DFT results

Task: estimate the rev-vdW-DF2 result for Pt₈TeSe₇ in R3m, #160.
Answer: average volume per atom 20.3 Å^3/atom

Task: estimate the SCAN+rVV10 result for Al₂Nb₂Ti₃ (0001) in R3̄m, #166 (13.3 Å thick).
Answer: DOS near EF (about ±0.2 eV) 1.097 states/eV per atom

Task: estimate the N12 result for a P substitutional on Se (next to 6 Sn) in Sn₂Ag₄Se₅ in P1̄, #2 (1 in every 15 substituted).
Answer: DOS near EF (about ±0.4 eV) 0.488 states/eV per atom

Task: estimate the LDA result for a P substitutional on S in alpha-NiS (8.33% P doping, -1.5% biaxial strain in the (0001) plane).
Answer: DOS near EF (about ±0.4 eV) 0.647 states/eV per atom

Q: What does HSEsol+SOC give for AgPt (010) in Pmmn, #59 (9.4 Å thick) (remark: doubtful: the cells may differ in a second way, such as a distortion that only some of them made, so their differences needn't come from the stated change)?
A: The DOS near EF (about ±0.2 eV) is 0.419 states/eV per atom.

Task: estimate the PET-OMAD-S (machine-learned potential) result for Ir₂BaBAs in I4mm, #107 (remark: without LO-TO splitting).
Answer: maximum zone-center phonon frequency (no LO-TO splitting) 514 cm⁻¹

Experimentally, bulk HfPd2Al (L2_1, Fm-3m) has a band gap of 0 eV (a metal, no gap).
Q: What does PBEsol give for the (110) surface of Heusler HfPd2Al in Fm-3m (4.5 Å film)?
A: The calculated band gap Eg is 0.00 eV.

Task: estimate the HISS result for SnPb₃Se₄ in I4/mmm, #139.
Answer: calculated band gap Eg 0.28 eV

Q: What does r²SCAN give for HgRb₂GeSe₄ (001) in I4̄2m, #121 (10.4 Å thick)?
A: The E_vac − EF is 5.35 eV.

Task: estimate the r²SCAN result for a neutral H interstitial in Tl2HgSiTe4 in I-42m (32-atom cell).
Answer: largest atomic shift in the host crystal 0.948 Å

Q: What does PBEsol give for Rh₆Mn₂B (111) in Fm3̄m, #225 (17.9 Å thick)?
A: The surface energy per unit area is 2.37 J/m^2.

Task: estimate the r²SCAN result for YLaGe₃ (001) in Cmcm, #63 (6.0 Å thick).
Answer: average nearest-neighbor distance ⟨dNN⟩ 2.772 Å, extent of the slab's atomic coordinates along the surface normal 4.422 Å and shortest interatomic distance 2.469 Å

Task: estimate the PBEsol result for a S substitutional on N in cubic antiperovskite Sr₃NBi (1 in every 7 substituted).
Answer: substitution energy -1.76 eV

Task: estimate the mBEEF result for a Hf substitutional on Nb in Ni₄RhNb in F4̄3m, #216 (1 in every 4 substituted).
Answer: DOS near EF (about ±0.4 eV) 1.031 states/eV per atom

Task: estimate the WC result for a Nb substitutional on Si in Si₂N₂O in Cmc2₁, #36 (1 in every 16 substituted).
Answer: net μ_spin per cell 1 Bohr magnetons

Task: estimate the HSE06 result for Ir₃CoSb₄P₄ in P1, #1.
Answer: Co–neighbour distance averaged over the 7 closest atoms 2.472 Å

Task: estimate the PBEsol result for a sheet of HfZrS2Se2.
Answer: EA 5.22 eV

Q: What does OFR2 give for a neutral Ga vacancy (5-fold site) in Ga₃ZnLa in P1̄, #2 (pure-element reservoirs, 30-atom supercell) (remark: doubtful: it includes the strain energy of another functional's geometry)?
A: The ΔEf is 1.02 eV.

Q: What does LDA give for NiMg₂S₃O in Amm2, #38?
A: The heat of formation is -1.34 eV atom⁻¹.

Task: estimate the r2SCAN-L result for Ni₂Co (0001) in P3̄m1, #164 (18.0 Å thick).
Answer: net magnetization 1.04 μB per atom

Task: estimate the MEAM (force field) result for Co₃Cr in I4/mmm, #139.
Answer: bulk elastic modulus 194 GPa

Task: estimate the HSE06 result for the (010) surface of Ba2CaMoO6 in C2/m (8.8 Å film) (remark: doubtful: it includes the strain energy of another functional's geometry).
Answer: surface energy per unit area 0.96 J/m^2

Q: What does PBEsol give for a neutral N interstitial in Nb8Mn in I4/mmm (27-atom cell, Mn-rich)?
A: The ΔEf is -2.60 eV.

Task: estimate the r2SCAN+D3(BJ) result for a sheet of NbS₂ in R3m, #160 (1L).
Answer: average nearest-neighbor distance ⟨dNN⟩ 2.476 Å, thickness t measured between outermost atomic centres 3.048 Å and lattice parameter a 3.380 Å

Task: estimate the r²SCAN result for CuScSr₂O₆ in Fm3̄m, #225.
Answer: heat of formation -2.32 eV atom⁻¹

Task: estimate the LDA result for a neutral Cu vacancy (next to 4 In and 8 Ni) in In₄Cu₃Ni₅ in P2/m, #10 (24-atom supercell).
Answer: DOS near EF (about ±0.4 eV) 0.541 states/eV per atom

Q: What does HSE06 give for AuTa₆Sb in P4̄m2, #115?
A: The average volume per atom is 18.0 Å^3/atom.

Task: estimate the r2SCAN+SOC result for Au₂RhSc₃ (101) in P4/mmm, #123 (9.4 Å thick).
Answer: calculated band gap Eg 0.00 eV

Task: estimate the HSE06 result for ZnCo₄Hf₅ in P4/mmm, #123.
Answer: net magnetization 0.40 μB per atom

Task: estimate the PET-OMat-S (machine-learned potential) result for NiHf₄Si in P4/mcc, #124.
Answer: elastic stiffness coefficient c44 54.05 GPa, Poisson's ratio from the Hill-averaged bulk and shear moduli 0.350, longitudinal wave speed cL in a polycrystal 3.930 km/s, polycrystalline transverse sound velocity 1.888 km/s and θD^el 239.5 K

Task: estimate the r²SCAN result for a neutral native Sc interstitial in Sc₂BaSe₄O₁₂ in P1̄, #2 (pure-element reservoirs, 38-atom supercell).
Answer: ΔEf -2.85 eV

When K2GeF6 (P-3m1) is measured, a = 5.62, c = 4.65 Å (Debye-Scherrer X-ray powder diffraction).
Q: What does PBEsol give for trigonal K₂GeF₆?
A: The lattice parameter a is 5.624 Å and the lattice constant c is 4.645 Å.